compound & space group & case & functional & mean atomic volume [Å^3/atom] & lab value \\
\hline
ScInGaAl3P6 & P3, No. 143 & - & GFN1-xTB (tight binding) & 21.9 & - \\
HfCuGe & P63/mmc, No. 194 & - & DFT (LDA) & 15.2 & - \\
Mg2PN3 & Cmc21 & - & PET-MAD-S 1.6+D3(BJ) (machine-learned potential) & 10.6 & volume = 10.87 Å³/atom (diffraction) \\
LiBTiO4 & I-4 & - & DFT (r2SCAN) & 10.7 & - \\
Pb2CdS2Se & Cm & +1% biaxial strain in the (001) plane & mBEEF & 28.8 & - \\
LiCuSi4P6 & Cm & - & TM & 18.0 & - \\
Cs2AgAuTiS4 & C222, No. 21 & under 2 GPa pressure & DFT (r2SCAN) & 26.2 & - \\
SrCuZn & P4/nmm, No. 129 & - & PET-MAD-S 1.6 (machine-learned potential) & 23.5 & - \\